Calculated properties

Crystal & Symmetry & Case & lab value & Method & Remark & Result \\
\hline
Hf$_{2}$ZrVN$_{4}$ & Pmmm, #47 & same cell size and shape as Hf$_{2}$ZrTiN$_{4}$ & - & HSE06 & - & calculated bandgap energy 0.00 eV \\
Hf3W2 & R-3m & on the lattice of Ta3W2 & - & PBEsol & - & minimum optical phonon frequency ω$_{min}$ at the Γ point (imaginary modes negative) 110.4 cm-1 \\
Ga$_{2}$NAs & P3m1, #156 & biaxial ε$_{∥}$ = +1%, (0001) plane & - & r2SCAN & - & resistivity ρ at 300 K 51.7 micro-ohm cm \\
BaMnGe & P4/nmm, #129 & biaxial ε$_{∥}$ = -1%, (100) plane & - & r2SCAN & doubtful: this method may have relaxed the cell to another structure than the given one & minimum optical phonon frequency ω$_{min}$ at the Γ point (imaginary modes negative) 62.02 cm-1 \\
Ba2LaRuO6 & P-1 & -0.5% biaxial strain in the (100) plane & - & PBEsol & not the ground state; without LO-TO splitting & top zone-centre optical mode 733 cm-1 \\
Pb$_{5}$SnSe$_{3}$Te$_{3}$ & P3m1, #156 & - & - & HSE06 & without LO-TO splitting & top zone-centre optical mode 144 cm-1 \\
K2EuCdBiSb & I212121 & - & - & SevenNet-l3i5 (machine-learned potential) & - & K$_{0}$ 17 GPa \\
Cs$_{3}$NbO$_{4}$ & Imm2, #44 & - & - & PBEsol & - & minimum optical phonon frequency ω$_{min}$ at the Γ point (imaginary modes negative) -45.41 cm-1 \\
MgGa$_{4}$O$_{7}$ & C2/c, #15 & pressurized to 3 GPa & - & r2SCAN & - & minimum optical phonon frequency ω$_{min}$ at the Γ point (imaginary modes negative) 69.71 cm-1; average high-frequency dielectric constant 3.211; static refractive index n(0) averaged over directions 1.792 \\
Cd$_{3}$HgSn$_{4}$S$_{4}$ & Cm, #8 & - & - & PBEsol & - & K$_{0}$ 39 GPa \\
Ca$_{2}$AlO$_{4}$ & I4/mmm, #139 & - & - & r2SCAN & - & enthalpy of formation -2.95 eV atom⁻¹ \\
LaAu$_{2}$Cd$_{2}$ & Fmmm, #69 & - & - & r2SCAN & - & volume per atom 23.5 Å³/atom \\
LaAu$_{2}$Zn$_{2}$B & P4/mmm, #123 & - & - & AM05 & - & enthalpy of formation -0.22 eV atom⁻¹ \\
CuHf$_{2}$Sb$_{3}$ & P$\bar{4}$m2, #115 & - & - & WC & - & N(E) within ~0.2 eV of E$_{F}$ 0.551 states/eV per atom \\
Y$_{2}$PdAg & P4/mmm, #123 & biaxial ε$_{∥}$ = -1%, (110) plane & - & PBEsol & - & calculated bandgap energy 0.00 eV \\
Sb3AsO4F4 & P1 & - & - & LDA & - & hole conductivity effective mass (directional harmonic mean) 1.277 m₀ \\
CuAgNa₂Te₂ & P6̄m2, #187 & - & - & mBEEF & - & calculated smallest direct gap 0.471 eV \\
Sr$_{5}$CaAg$_{4}$Zn$_{2}$ & C2/m, #12 & - & - & PET-OMAD-S (machine-learned potential) & - & volume per atom 27.5 Å³/atom \\
TaGeSe2 & P-6m2 & - & - & SCAN+rVV10 & - & N(E) within ~0.2 eV of E$_{F}$ 0.410 states/eV per atom; mean Fermi speed 4.618 10⁵ m/s \\
Te$_{2}$AsPSe & C2/m, #12 & - & - & LDA & - & enthalpy of formation 0.00 eV atom⁻¹ \\
AuHg$_{2}$AlS$_{4}$ & I$\bar{4}$2m, #121 & same cell size and shape as AgHg$_{2}$AlS$_{4}$ & - & PET-OMat-S+D3(BJ) (machine-learned potential) & without LO-TO splitting & top zone-centre optical mode 417 cm-1 \\
PdZn$_{3}$ & I4/mmm, #139 & - & - & PET-OMAD-S (machine-learned potential) & - & volume per atom 13.6 Å³/atom \\
Fe$_{2}$Al & I4/mcm, #140 & - & - & HISS & - & total magnetic moment per atom 1.84 Bohr magnetons per atom \\
NaAlAsH & P6$_{3}$mc, #186 & - & - & PBEsol+D3(BJ)-ATM & - & enthalpy of formation -0.40 eV atom⁻¹ \\
Sr$_{2}$Ag$_{3}$In & Cm, #8 & pressurized to 3 GPa & - & r2SCAN & - & a-axis lattice constant 10.86 Å; cell parameter along the b axis 4.855 Å; c lattice constant 7.621 Å; calculated density 6.784 g/cm³; mean NN distance 2.942 Å; shortest Ag–neighbor distance in the first coordination shell 2.791 Å \\
FeSn$_{2}$ (iron distannide) & Fmmm, #69 & - & - & SevenNet-l3i5 (machine-learned potential) & - & enthalpy of formation 0.02 eV atom⁻¹ \\
C2HgN2S2 & C2/m & at 2 GPa & - & rVV10 & - & calculated smallest direct gap 2.036 eV \\
Al$_{3}$P$_{2}$As & I$\bar{4}$m2, #119 & - & - & LDA & - & calculated bandgap energy 1.38 eV \\
InAl$_{5}$P$_{6}$ & R3, #146 & - & - & revM11 & - & calculated smallest direct gap 7.425 eV \\
AgGa$_{3}$As$_{2}$Te$_{2}$ & P$\bar{4}$m2, #115 & - & - & PET-OMat-S (machine-learned potential) & - & arithmetic mean of the Voigt and Reuss shear moduli 21.81 GPa; isotropic Young's modulus in the Voigt–Reuss–Hill (VRH) scheme 56.81 GPa; elastic modulus C$_{11}$ 81.03 GPa; elastic modulus C$_{12}$ 24.29 GPa; elastic modulus C$_{13}$ 36.88 GPa; elastic modulus C$_{33}$ 73.23 GPa \\
Al$_{2}$SiS & I$\bar{4}$2d, #122 & - & - & PBEsol & - & volume per atom 21.5 Å³/atom \\
orthorhombic SrCuO$_{2}$ & - & +3.6% shear deformation between [010] and [001] & SrCuO2 (Cmcm): optical gap 1.42 eV (roughly, for light polarised along the Cu–O chains, at 300 K, by optical absorption and photoreflectance, on a single crystal) & vdW-DF-cx & - & calculated bandgap energy 0.00 eV \\